Calculations on Ga2 S1 Zr4 (Pbam) with r²SCAN yield a formation energy of -0.75 eV per atom. Calculations on ScHf3C3N (I4mm) with r²SCAN yield a formation energy of -1.27 eV per atom. With r²SCAN, we obtain for Au2ZnGa2 (P-3m1) a formation energy of -0.17 eV per atom. With r2SCAN+rVV10, we obtain for B1 K3 P2 (C2/c) a formation energy of -0.54 eV per atom. Calculations on Ni1 Sr3 Zn2 (Pnma) with r2SCAN+rVV10 yield a formation energy of -0.12 eV per atom. Calculations on Ca7 O40 Pb1 Ti16 (Fmm2) with r2SCANh yield a formation energy of -3.34 eV per atom. With r²SCAN, we obtain for B3 Ta1 V1 (Cmcm) a formation energy of -0.81 eV per atom. Calculations on Mo1 N2 Ti1 (P-6m2) (treated as non-magnetic) with HSE06 yield a formation energy of -0.96 eV per atom. With r²SCAN, we obtain for Cd1 Mg6 O8 Zn1 (P4/mmm) a formation energy of -2.51 eV per atom. Calculations on Ga2 O7 Si2 (P2_1/c) with r2SCAN+rVV10 yield a formation energy of -2.60 eV per atom. Calculations on Cu2 Si2 Sm1 (I4/mmm) with r²SCAN yield a formation energy of -0.65 eV per atom. With r²SCAN, we obtain for Hf2 Nb2 Rh1 (I4/mmm) a formation energy of -0.41 eV per atom. With r2SCAN+rVV10, we obtain for Li2MgSiSe4 (Pmn21) a formation energy of -1.12 eV per atom. With r2SCAN+U, we obtain for Sr3CaV12O32 (C2/m) a formation energy of -2.63 eV per atom. Calculations on CuZn2GaTe4 (I-4) with r2SCAN+rVV10 yield a formation energy of -0.42 eV per atom. Calculations on As2 Cl9 Fr3 (Pnma) with r²SCAN yield a formation energy of -1.49 eV per atom. Calculations on Ga1 La1 Te2 (P2_1/m) with r2SCANh yield a formation energy of -1.30 eV per atom. Calculations on La2 O7 Sn2 (P2_1/m) with r2SCAN+rVV10 yield a formation energy of -2.59 eV per atom. Measurements on La2 O7 Sn2 (Fd-3m) find a formation enthalpy of -3091 kJ/mol, or -2.912 eV/atom (drop solution calorimetry with the oxides' enthalpies). With r²SCAN, we obtain for Fe1 Mo1 Ta4 (Cmmm) a formation energy of -0.09 eV per atom. With r²SCAN, we obtain for Sr6In2O (Fm-3m) a formation energy of -0.91 eV per atom. Calculations on Y3Cu4W8AsO32 (C2) (no spin) with HSE06 yield a formation energy of -2.11 eV per atom. With r2SCAN+D4, we obtain for F32 H16 N16 O48 Ti1 Xe15 (Cm) a formation energy of -0.64 eV per atom. With r²SCAN, we obtain for Ba1 S4 Y2 (Pnma) a formation energy of -2.49 eV per atom. With r²SCAN, we obtain for InSnTe2 (R-3m) a formation energy of -0.31 eV per atom. With r²SCAN, we obtain for Al3 Ta1 (R-3m) a formation energy of 0.00 eV per atom. When Al3 Ta1 (I4/mmm) is measured, the formation enthalpy is -95.3 kJ/mol (298 K, Knudsen effusion mass spectrometry). Calculations on Al1 Co3 Mn2 (P-3m1) with r²SCAN yield a formation energy of -0.27 eV per atom. With r²SCAN, we obtain for Ce1 Ge2 Pd2 (I4/mmm) a formation energy of -0.84 eV per atom. With r²SCAN, we obtain for Nd1 O8 Rb1 W2 (C2/c) a formation energy of -2.75 eV per atom. Calculations on Cd2 Mg1 S3 (Cmc2_1) with r2SCANh yield a formation energy of -1.12 eV per atom. Calculations on Bi8 Ca8 Cl48 Cu1 K7 (P1) with HSEsol yield a formation energy of -1.78 eV per atom. Calculations on O4 Sn1 Zr1 (P2/c) with r²SCAN yield a formation energy of -2.77 eV per atom. Calculations on Br32 Ga8 Ge3 Sb1 (C2/m) with rev-vdW-DF2 yield a formation energy of -0.70 eV per atom.